Q: What does rev-vdW-DF2 give for LiIO4 (space group P2/c)?
A: The V/N is 11 A^3/atom.
As measured, LiIO4 (P21/c) has a volume of 14.40 Å³/atom (diffraction).

Q: What does DFT-r2SCAN give for Mn5O6 (space group C2/m)?
A: The V/N is 11 A^3/atom.

Task: estimate the r2SCAN linear response, mean field result for K2MoCl6 (space group C2/m).
Answer: Néel temperature in the mean-field approximation (linear response) 33 K

Q: What does r2SCAN+U give for MnBa2SiO6 (space group C2/c)?
A: The calculated density is 5.23 g/cm³ and the formation energy with respect to competing phases is 79 meV per atom.